[HSE06+BSE] AlGeO3 (P-31m): refractive index at 589 nm including excitonic effects = 1.945
[HSE06+BSE] CN (Pnnm): refractive index at 589 nm including excitonic effects = 2.239 [measured: CN (Pbca): refractive index 1.462 (film, at 670 nm, 100 K, two-laser interferometry)]